Ti₃NiPd₂Ge₃ (Amm2), +4.5% uniaxial deformation along [100], cell otherwise fixed by r2SCAN+SOC → near-Fermi-level density of states (DOS, window half-width ≈ 0.2 eV) 0.569 states/eV per atom, strain energy E_s 20.63 meV per atom, uniaxial stress (tension positive) 9.566 GPa
Sc2InN3 (I4/mmm), +2.25% biaxial strain in the (001) plane, other dimensions held by B3LYP → calculated direct gap E_g,dir 2.125 eV
Ru₂CuAl₃ (P2/m) by MACE-MPA-0 (machine-learned potential) → maximum phonon frequency at Γ (simulation cell) 374.3 1/cm
Sr₂CaSnTe₄ (P2/m) by PET-OMat-S (machine-learned potential) → V/N 35.6 A^3/atom
NbF₄ (I4/mmm), under uniaxial strain of +1% in the [100] direction by r2SCAN+rVV10+SOC → V/N 13.0 A^3/atom
BeZnTe₂ (Pmn2₁) by WC → calculated bandgap energy 1.83 eV
GaAl2Sb3 (P3m1), at 4 GPa by PBEsol → lowest zone-center optical phonon frequency (negative if imaginary) 38.28 1/cm, average lattice thermal conductivity at 300 K 24.73 W m⁻¹ K⁻¹, lattice contribution to the thermal conductivity normal to the c axis at 300 K 25.04 W m⁻¹ K⁻¹, lattice thermal conductivity in the c direction at 300 K 24.12 W m⁻¹ K⁻¹, orientation-averaged phonon thermal conductivity at 300 K for isotopically pure material 25.28 W m⁻¹ K⁻¹
Mn₂FeSn₃ (Cmmm) by LDA → calculated bandgap energy 0.00 eV
Y2PtAg (P4/mmm) by PET-OMat-S (machine-learned potential) → lowest zone-center optical phonon frequency (negative if imaginary) 68.80 1/cm
LuAl (Pm-3m), +1.6% uniaxial deformation along [001], cell otherwise fixed by HSE06 → near-Fermi-level density of states (DOS, window half-width ≈ 0.2 eV) 0.354 states/eV per atom, average band velocity magnitude at E_F 8.049 10⁵ m/s, strain energy E_s 1.592 meV per atom, uniaxial stress (tension positive) 1.547 GPa
NaLiCuPS4 (I-4), -0.8% biaxial strain in the (001) plane by r2SCAN+D3(BJ) → low-frequency dielectric constant 7.9
KAl₂F₇ (Cmmm) by r2SCAN+D3(BJ)-ATM (remark: doubtful: it includes the strain energy of another functional's geometry) → E_form -3.61 eV/atom
wurtzite Si₀.₅Ge₀.₅ (P6₃mc), at p = 2 GPa by rSCAN → calculated direct gap E_g,dir 0.828 eV
Sc₂IrSn (P4/mmm) by SevenNet-0 (machine-learned potential) → incompressibility 91 GPa
Hf₂NiSi₂ (Immm) by PBEsol+DMFT → long-time d-shell moment in the paramagnet (maximum over sites) 0.052 μ_B, maximum short-time (τ = 0) d-shell moment 1.009 μ_B, mass enhancement factor 1.079
Li2ScTlS2Se2 (P1), -2.25% uniaxial strain along [010] by PET-MAD-S 1.6 (machine-learned potential) → V/N 24.9 A^3/atom
WVTe₄ (P-6m2) by PBEsol+SOC → maximum local spin moment 0.901 μ_B, maximum absolute m_orb over all atomic sites 0.003 μ_B
TiCuSiP (P4/nmm) by PET-OMAD-S (machine-learned potential) → V/N 13.3 A^3/atom
ZrPdSi₂ (R-3m) by HSE06 → incompressibility 153 GPa
LiAgS (Cmme) by HSE06 → calculated bandgap energy 2.72 eV
Ba₂ScLiO₄ (P4/mmm) by r2SCAN+D3(BJ)-ATM → hole effective mass (harmonic mean over directions) 0.964 m0
NbPd₂ (Immm) by PBEsol → V/N 15.3 A^3/atom
Cs3K3Br2ClI3 (Cm) by r2SCAN → mean electronic dielectric constant ε_∞ 2.580, long-wavelength index of refraction (isotropic average) 1.606
CsNO₂ (Amm2) by PBEsol+D3 → V/N 19.5 A^3/atom
orthorhombic BaSi₂, -1.6% equibiaxial strain in (010) by HSE06 → calculated direct gap E_g,dir 1.369 eV [expt.: BaSi2 (Pnma): smallest direct gap = 1.39 eV (film, 500 nm, 295 K, direct absorption edge from photocurrent spectrum)]
MgSc3Pt2 (P4/mmm) by HSE06 → calculated bandgap energy 0.00 eV
Mg₂EuAs₂ (P-3m1) by HSE06 → maximum local spin moment 6.969 μ_B
VF₅ (P4/n), at p = 1.5 GPa by HSE06+D3 (remark: without LO-TO splitting) → highest-frequency Γ mode without LO–TO splitting 816 1/cm
C15 NbCr₂ (Fd-3m), +1.5% equibiaxial strain in (001) by PBEsol → V/N 13.6 A^3/atom [expt.: unstrained NbCr2 (Fd-3m): volume = 14.13 Å³/atom (diffraction)]
Co3NiAl4 (Im-3m) by HSE06 → magnetization M 0.39 μ_B/atom
KGaSnS₄ (I-4), +0.75% equibiaxial strain in (001) by CAM-B3LYP → calculated bandgap energy 6.16 eV [expt.: unstrained KGaSnS4 (cubic, Pa-3): band gap = 2.1 eV]
ordered In₀.₂Ga₀.₈P₀.₄As₀.₆ (R3m), -1.2% equibiaxial strain in (0001) by r2SCAN+rVV10+SOC → V/N 22.2 A^3/atom